[r2SCAN+rVV10] Cd2SnGeN4 [I-42m]: bulk modulus = 152 GPa
[r2SCAN] monoclinic HfSiS₄ [C2/m]: bulk modulus = 20 GPa
[r2SCAN] tetragonal CuPb₂Sn [I4/mcm]: bulk modulus = 52 GPa
[r2SCAN] cubic Ag₃TaS₄ [P4̄3m]: bulk modulus = 55 GPa
[r2SCAN+rVV10] rhombohedral BaLaTe₂ [R3̄m]: bulk modulus = 45 GPa
[r2SCAN+rVV10] monoclinic Sr₈Bi₃SbTe₂ [C2]: bulk modulus = 34 GPa
[r2SCAN] orthorhombic SiC [Aem2]: bulk modulus = 202 GPa [measured: SiC (cubic, F-43m): bulk modulus = 225 GPa]
[r2SCAN] cubic Nb₃W₅ [Im3̄m]: bulk modulus = 266 GPa
[r2SCAN] Hf6Ru2Pd5Al16 [I4/mmm]: bulk modulus = 146 GPa
[r2SCAN+rVV10] rhombohedral ordered GeTe₀.₂₅Se₀.₇₅ [R3m]: bulk modulus = 37 GPa [measured: GeTe0.25Se0.75 (alloy, P63mc): bulk modulus = 20 GPa (synchrotron powder XRD in a diamond anvil cell)]
[r2SCAN] orthorhombic NaCa₃SiS₃ [Pban]: bulk modulus = 49 GPa
[r2SCAN] hexagonal CsBa₁₁La₄Au₂₄Zn₈ [P6/mmm]: bulk modulus = 50 GPa
[r2SCAN] hexagonal CaSi₂ [P6₃/mmc]: bulk modulus = 62 GPa
[r2SCAN+rVV10] cubic ordered CaSe₀.₇₅S₀.₂₅ [Pm3̄m]: bulk modulus = 56 GPa
[r2SCAN] Ca3In4Ga2As6 [C2/m]: bulk modulus = 55 GPa
[r2SCAN] MgZr2N [R-3m]: bulk modulus = 97 GPa
[r2SCAN] orthorhombic K₃Au₄Te₄ [Pbam]: bulk modulus = 24 GPa
[r2SCAN] Ti2IrTl [I4/mmm]: bulk modulus = 124 GPa
[r2SCAN+rVV10] hexagonal CsNb₃Sb₅ [P6/mmm]: bulk modulus = 35 GPa
[r2SCAN+U] CuZnVO4 [Imma]: bulk modulus = 173 GPa
[r2SCAN] tetragonal Hf₄ZnGa₁₁ [P4mm]: bulk modulus = 111 GPa
[PBEsol] tetragonal La₁₁Cr₄ThN₂₀ [P4]: bulk modulus = 135 GPa
[r2SCAN] triclinic Ba₂₅TiF₅₄ [P1]: bulk modulus = 52 GPa
[r2SCAN+rVV10] SrTh3Sb2 [P4/nmm]: bulk modulus = 65 GPa
[r2SCAN+rVV10] Sc9Bi5O5 [C2/m]: bulk modulus = 87 GPa
[r2SCAN] tetragonal Hf₂MnCo₅B₂ [P4/mbm]: bulk modulus = 215 GPa
[r2SCAN+rVV10] rhombohedral GaAlGe₂Se₂ [R3m]: bulk modulus = 38 GPa
[r2SCAN+rVV10] merenskyite (PdTe₂): bulk modulus = 63 GPa [measured: bulk modulus = 62.9 GPa (trigonal layered CdI2-type, powder, 300 K, high-pressure XRD)]
[r2SCAN] Ru2ZrAl [Fm-3m]: bulk modulus = 203 GPa
[r2SCAN] rhombohedral LiZr₂TaC₂O₂ [R3̄m]: bulk modulus = 167 GPa
[r2SCAN] monoclinic NaCa₃CoO₆ [C2/c]: bulk modulus = 98 GPa
[r2SCAN] monoclinic Ba₄Ge₃O₁₀ [C2]: bulk modulus = 58 GPa